With GGA-PBE, we obtain for a neutral vacant titanium site (site 1 of 2) in TiWTaC3 (space group Pm) (supercell size: 24 atoms) an average DOS within approximately ±0.4 eV of the Fermi level of 0.295 states/eV per atom.

With GGA-PBE, we obtain for a neutral vacant hydrogen site in K2HCl (space group R-3m) (supercell size: 28 atoms) a net spin magnetization integrated over the cell of 1.003 Bohr magnetons and a maximum site-projected spin moment of 0.012 Bohr magnetons.

With MACE-MPA-0 (machine-learned potential), we obtain for a neutral vacant cobalt site in B20 CoSi (32-atom host supercell, Si-rich regime) a ΔEf of 0.3 eV.

Calculations on TaNbS2Se2 (space group C2/m) with PBE+D3(BJ) yield a calculated band-gap energy of 0.0 eV.

Calculations on W2VMoSi8 (space group P-1) with PET-OMAD-S (machine-learned potential) yield a cell volume per atom of 13 Å3/atom.

With PBE+D3(BJ), we obtain for BiSbSTe2 (space group R3m) a cell volume per atom of 30 Å3/atom.

Calculations on the (1 1 0) surface plane of TiO2 (anatase) (5.4 Å slab) with WC yield an ionization potential of 7.3 eV. Experiment gives TiO2 (anatase, I41/amd) an ionisation energy of 7.3 eV (valence band maximum relative to vacuum).

With r²SCAN, we obtain for B2Si13Sn15 (space group P1) (intermediate pair configuration) (remark: doubtful) a pair interaction energy E_int (negative values indicate attraction) of 0.056 eV.

Calculations on an iron-for-cobalt substitution (site 1 of 4) in RuCo (space group P3m1) (x_Fe = 6.25%) with GGA-PBEsol yield a unit-cell parameter a of 2.616 Å, a unit-cell parameter c of 16.13 Å, a ⟨d⟩ from the doped site to its 12 NNs of 2.571 Å and a ΔV_atom/V_atom of 0.070 %.

With rVV10, we obtain for a sheet of C (space group Fmmm) (1 layer) a work function Φ of 4.3 eV. Experiment gives C (graphene, P63/mmc) a work function of 4.6 eV (monolayer).

With GGA-PBE, we obtain for a VWSi4(1 0 0) slab (space group C2/m) (3.9 Å slab) a mean nearest-neighbour (NN) spacing of 2.490 Å, a slab thickness between the outermost nuclei of 2.452 Å and a minimum atomic pair distance r_min of 2.451 Å.

Calculations on a SnSi7(0 1 0) slab (space group Cmm2) (slab thickness 19.0 Å, H-passivated) with GGA-PBEsol yield a surface formation energy with respect to the bulk and H2 molecules of 0.387 J m⁻².

With optB88-vdW, we obtain for Zn4Se3Te (space group Amm2) a harmonic mean of the directional hole effective masses of 0.201 m₀.

Calculations on a neutral vacant oxygen site (next to 1 Mg and 3 Zn) in MgZn2O3 (space group P63mc) (supercell size: 36 atoms) with GGA-PBE yield a mean outward relaxation of the nearest neighbours around the defect of -0.121 Å and a displacement d_max of the most displaced host atom of 0.181 Å.

With PET-MAD-S 1.6 (machine-learned potential), we obtain for CdSnSeTe (space group R3m) (remark: without LO-TO splitting) a highest phonon wavenumber at q = 0 (without LO–TO splitting) of 143 cm-1.

With GGA-PBEsol, we obtain for a CuAl6(1 0 0) slab (space group C2/m) (11.2 Å slab) a work function Φ of 4.2 eV.

With GGA-PBE, we obtain for Cd2Zn2SnGe3O12 (space group R3) an alloy formation enthalpy from the R3 parent compounds CdZnSn2O6 and CdZnGe2O6 of 11.56 meV per atom.

Calculations on a TiVC2(1 1 0) slab (space group P4/mmm) (4.2 Å slab) with GGA-PBEsol yield a mean nearest-neighbour (NN) spacing of 2.042 Å, a slab thickness between the outermost nuclei of 2.170 Å and a minimum atomic pair distance r_min of 1.984 Å.

Calculations on a neutral O vacancy (next to 1 Ge and 2 Si) in GeSiO4 (space group P21212) (24-atom cell) with PBE0@PBE yield a calculated largest energy gap near the Fermi level of 4.572 eV and a calculated energy separation between the highest filled and lowest empty states of 4.572 eV.

Calculations on a Sn2PbSeTe2(11-20) slab (space group P3m1) (8.8 Å slab) with RPBE (remark: doubtful: it includes the strain energy of another functional's geometry) yield a surface energy per unit area of 0.1 J m⁻².

With GGA-PBEsol, we obtain for Ga2NAs (space group R3m) a cell volume per atom of 17 Å3/atom.

Calculations on a hexagonal CdTe(10-10) slab (16.2 Å slab) with r2SCAN+rVV10 (remark: doubtful: it includes the strain energy of another functional's geometry) yield a surface energy per unit area of 0.3 J m⁻².

Calculations on the (111) surface of cubic Ag2O (space group Pn-3m) (8.2 Å film) with HSE06+D3(BJ) yield a calculated minimum direct band gap of 1.569 eV. Experiment gives bulk Ag2O (Pn-3m) a band gap of 1.4 eV.

Calculations on a neutral vacant magnesium site (site 1 of 3) in Mg7ZnO8 (space group Cmmm) (supercell size: 32 atoms) with DFT-LDA yield a mean outward relaxation of the nearest neighbours around the defect of 0.117 Å and a displacement d_max of the most displaced host atom of 0.130 Å.

Calculations on Ta5NbN6 (space group P-62m) with PET-MAD-S 1.6 (machine-learned potential) yield an E_f of -1.3 eV per atom.

With PET-MAD-S 1.6 (machine-learned potential), we obtain for PtAu2Cu9 (space group P-3m1) a lowest zone-center optical phonon frequency (negative if imaginary) of 69.33 cm-1.

Calculations on MnCoS2 (space group P-3m1) with PET-OMat-S (machine-learned potential) (remark: without LO-TO splitting) yield a highest phonon wavenumber at q = 0 (without LO–TO splitting) of 256 cm-1.

With r²SCAN, we obtain for W4Se7Te (space group P3m1) a calculated largest energy gap near the Fermi level of 0.786 eV and a calculated energy separation between the highest filled and lowest empty states of 0.786 eV.

With GGA-PBEsol, we obtain for NaAuCu2Hg2I8 (space group F222) (remark: doubtful: it includes the strain energy of another functional's geometry) an alloy formation enthalpy from the P222 parent compounds AuCuHgI4 and NaCuHgI4 of 6.646 meV per atom.

With r2SCAN+rVV10, we obtain for SnPb3O4 (space group I4mm) a cell volume per atom of 19 Å3/atom.

With GGA-PBEsol, we obtain for a zinc-blende GaN(1 1 0) slab (space group F-43m) (6.4 Å slab) an EA of 4.2 eV. In experiments on GaN (P63mc), the electron affinity is 4 eV.

With r²SCAN, we obtain for C16 Al2Cu an average DOS within approximately ±0.2 eV of the Fermi level of 0.317 states/eV per atom.